According to HSE, CdCrI6Tl (space group P312) has a largest spin moment on one atom of 3.185 μB.

According to GGA-PBEsol, Al2Co3Mn (space group P-3m1) (+1.5% [0001] uniaxial strain) has a volume of 11.3 Å³ per atom.

At the r²SCAN level, Ir3Fe3Pd (space group Cmcm) (at 6 GPa) shows a volume of 13.2 Å³ per atom.

According to DD-RSH-CAM, O3SrZr (space group R3c) has a computed band gap of 6.47 eV.

At the GGA-PBEsol level, As2BaCo6 (space group P4/mmm) shows a volume of 14.8 Å³ per atom.

At the GGA-PBEsol level, CGe6Si3 (space group R3m) (+2% [0001] uniaxial strain) shows a density of states within about 0.2 eV of the Fermi level of 0.077 states/eV per atom, an energy relative to the unstrained cell of 4.206 meV/atom and a uniaxial stress, positive in tension of 3.452 GPa.

At the r²SCAN level, Cr5Al2CN2 (space group R-3m) (spins alternating (11-20) planes) shows a volume of 11.0 Å³ per atom.

At the r²SCAN level, Co5Zr (space group F-43m) (-2.4% [111] uniaxial strain) shows a density of states within about 0.2 eV of the Fermi level of 1.012 states/eV per atom, a spin polarisation near the Fermi level of -61.82 %, a largest spin moment on one atom of 1.879 μB, an orbital moment of the most magnetic element of 0.084 μB, an energy relative to the unstrained cell of 4.912 meV/atom and a uniaxial stress, positive in tension of -4.829 GPa.

According to r²SCAN, Br4Li2Mg (space group Cmmm) (-0.8% [010] uniaxial strain) has a volume of 23.4 Å³ per atom.

At the DFT-LDA level, Cr3C2 (space group Cmcm) (+2.4% uniaxial strain along [010], other dimensions held) shows a density of states within about 0.2 eV of the Fermi level of 0.726 states/eV per atom.

At the MACE-MPA-0 (machine-learned potential) level, CuGa8NiRh6 (space group I4/mmm) (remark: without LO-TO splitting) shows a highest zone-center phonon of 211 cm⁻¹.

According to revTPSS, Mo7Nb (space group P4/mmm) (at 20 GPa) has a volume of 14.8 Å³ per atom.

According to PET-MAD-S 1.6 (machine-learned potential), MoN2V3 (space group P3m1) has a lowest optical phonon at the zone centre (negative if imaginary) of 51.06 cm⁻¹.

According to GGA-PBEsol, Ag3F7Ru (space group Cm) has a volume of 14.3 Å³ per atom.

According to SCAN+rVV10, Br2CaCl4KSb (space group C2) (remark: doubtful) has a hole mass (harmonic mean over directions) of 3.107 m_e.

According to HSE, ordered Ga0.2Al0.8P (space group I-4m2) has a longitudinal speed of sound in a polycrystal of 7.514 km/s, a transverse speed of sound in a polycrystal of 4.410 km/s and an elastic Debye temperature of 532.2 K.

At the r²SCAN level, Nb2V2W (space group R-3m) shows a density of states within about 0.2 eV of the Fermi level of 1.249 states/eV per atom, a shear modulus (Hill average) of 31.72 GPa, a Young's modulus (Hill average) of 90.47 GPa, an elastic constant C11 of 241.6 GPa, an elastic constant C12 of 181.3 GPa and an elastic constant C13 of 188.3 GPa.

At the PET-OMAD-S (machine-learned potential) level, AsCl3Zn3 (space group Pm) shows a formation energy of -0.77 eV per atom.

According to rVV10, Br3GeH (space group P6_3) has a hole mass (harmonic mean over directions) of 1.949 m_e.

At the GGA-PBEsol level, ordered Sc0.25Al0.75N (space group R3m) ((11-20) in-plane biaxial strain of -2.25%) shows a computed smallest direct gap of 3.099 eV.

At the GGA-PBEsol level, Al3Co2Fe2Si (space group P4/mmm) (+2% [001] uniaxial strain) shows a lattice constant a of 2.798 Å, a lattice constant c of 11.46 Å, a density of 6.266 g/cm³, a mean distance to the nearest neighbour of 2.408 Å, a shortest distance from Fe to its first shell of neighbours of 2.427 Å and a longest distance from Fe to its first shell of neighbours of 2.463 Å.

At the r2SCAN+D3(BJ) level, α-Bi2O5Se shows a lattice constant a of 11.36 Å, a lattice constant b of 16.27 Å, a lattice constant c of 5.480 Å, a density of 7.567 g/cm³, a mean distance to the nearest neighbour of 1.928 Å and a shortest distance from Se to its first shell of neighbours of 1.696 Å. In experiments on Bi2O5Se (Aem2), a = 11.425, b = 16.244, c = 5.487 Å (293 K, diffraction, on the paper's own axes).

According to r²SCAN, C2CoHf (space group P4/nmm) has a reflectance at 589 nm of 45.98 %, a refractive index at 589 nm of 3.396 and a refractive index at 193 nm of 1.952.

According to GGA-PBEsol, IrCo2Ni8 (space group C2/m) (-1% uniaxial strain along [010]) has a magnetic moment of 0.78 μB per atom.